Simulation summary

| compound | space group | case | method | remark | result | experiment |
|---|---|---|---|---|---|---|
| Ge1 O4 Si1 | Cmmm, orthorhombic | +0.8% biaxial strain in the (010) plane | PBEsol | - | calculated bandgap energy 2.86 eV | - |
| Bi1 Cl6 Fr1 | R-3, rhombohedral | - | r²SCAN | without LO-TO splitting | ω_max(Γ) 281 cm-1 | - |
| Cs2Se | Fdd2 | - | r²SCAN | - | average high-frequency dielectric constant 3.533; long-wavelength index of refraction (isotropic average) 1.880 | - |
| Al1 B2 Ga2 P5 | R3m, rhombohedral | on the lattice of Ga2AlB2As5 | LDA | - | calculated lowest direct band-gap energy E_dir 0.690 eV | - |
| Y2AuZn | Pm | - | HSE06 | - | calculated bandgap energy 0.00 eV | - |
| Al1 Cd1 In1 O4 | Imma, orthorhombic | - | PBEsol | - | total (electronic + ionic) dielectric constant 11.0 | - |
| In2S2Te | I41md | - | r²SCAN | - | heat of formation -0.66 eV/atom | - |
| NbWSSe3 | P3m1 | at 2 GPa | GFN1-xTB (tight binding) | - | DOS within ~0.2 eV of EF 0.786 states/eV per atom | - |
| Sr2Sn4SbAs3 | Cm | - | optB88-vdW | - | volume 31.1 Å³ per atom | - |
| Ag1 Al2 Cu1 | R3m, rhombohedral | - | OFR2 | - | volume 14.7 Å³ per atom | - |
| O4 Rb4 Rh1 | C2/m, monoclinic | - | PBEsol | - | calculated bandgap energy 0.45 eV | - |
| Ca5SeS3Te | Cm | on the lattice of Sr5SeS3Te | RS-DDH | - | calculated bandgap energy 3.75 eV | - |
| Ge2 Se6 Te1 | C2/m, monoclinic | - | r²SCAN+rVV10 | - | mass per unit volume 5.617 g/cm³; mean nearest-neighbour (NN) spacing 2.592 Å; lattice constant a 16.23 Å; b lattice parameter 3.699 Å; c 7.585 Å; β (conventional cell) 104.3 ° | - |
| Ti2Te | P63/mmc | - | PET-OMAD-S (machine-learned potential) | - | softest optical mode frequency at q = 0 (negative if unstable) 75.09 cm-1 | - |
| Mg1 Si1 Zn1 | F-43m, cubic | - | PBEsol | - | elastic stiffness constant C44 36.70 GPa; direction-averaged ωp 3.902 eV; orientation-averaged ρλ product 25.42 10⁻¹⁶ Ω m²; ν_VRH 0.306; longitudinal wave velocity of the polycrystalline aggregate 5.510 km s⁻¹; speed of sound (shear waves, polycrystal) 2.914 km s⁻¹ | - |
| Al2 Ge1 Te1 | I-42d, tetragonal | - | PBEsol | doubtful | average high-frequency dielectric constant 11.87; long-wavelength index of refraction (isotropic average) 3.445 | - |
| Al8 Si1 | I4/mmm, tetragonal | - | PBEsol | - | volume 15.9 Å³ per atom | - |
| TiPtGe | P63/mmc | - | r²SCAN+D3(BJ)+SOC | - | heat of formation -0.78 eV/atom | - |
| h-BN | - | - | GW (G₀W₀@r²SCAN) | - | calculated lowest direct band-gap energy E_dir 6.553 eV | BN (hexagonal (layered), P63/mmc): smallest direct gap 6.42 eV (film, 300 K, photocurrent excitation spectroscopy) |
| As1 Br1 Cl1 Cu1 Li4 | Imm2, orthorhombic | - | r²SCAN+D3(BJ) | - | volume 21.3 Å³ per atom | - |
| Cu2 S2 Si1 Te2 Zn1 | C2, monoclinic | - | HSE06 | - | softest optical mode frequency at q = 0 (negative if unstable) 66.50 cm-1 | - |
| SnSi4C5 | Imm2 | - | PBEsol | - | softest optical mode frequency at q = 0 (negative if unstable) 150.5 cm-1 | - |
| Mg1 S2 Zn1 | P-4m2, tetragonal | - | LDA | - | volume 20.1 Å³ per atom | - |
| Pt2Mo-type MoNi2 | - | -4.5% biaxial strain in the (001) plane | PET-OMAD-S (machine-learned potential) | - | elastic strain energy 71.62 meV/atom; mean in-plane stress (negative in compression) -21.16 GPa | - |
| Br1 Cl5 Cs1 Ga1 Ge1 | P1, triclinic | - | PBEsol | doubtful | orientationally averaged effective hole mass (harmonic average) 5.555 m₀ | - |
| Ba2SrNa | Pmmm | - | PBEsol | - | calculated bandgap energy 0.00 eV | - |
| C4 Hf1 Nb2 Ta1 | Cmmm, orthorhombic | - | HSE06 | - | DOS within ~0.2 eV of EF 0.265 states/eV per atom | - |
| Mg1 Se3 Zn2 | P31m, trigonal | - | PBEsol | - | Debye temperature from elastic wave velocities 252.9 K | - |
| Br2 Cs1 | C2/m, monoclinic | - | PBEsol | without LO-TO splitting | ω_max(Γ) 222 cm-1 | - |
| Al1 Hf1 Se1 | P4/nmm, tetragonal | - | MACE-MPA-0 (machine-learned potential) | - | G_Hill 46.81 GPa; E_VRH 120.0 GPa; elastic stiffness constant C11 123.9 GPa; elastic stiffness constant C12 94.50 GPa; elastic stiffness constant C13 56.77 GPa; elastic stiffness constant C33 159.3 GPa | - |
| Ge1 P1 Ru2 Sc1 | I4mm, tetragonal | on the lattice of LaRu2GeP | r²SCAN | without LO-TO splitting | ω_max(Γ) 334 cm-1 | - |
| BeHgS2 | P-4m2 | - | PBEsol | doubtful | average high-frequency dielectric constant 7.834; long-wavelength index of refraction (isotropic average) 2.799 | - |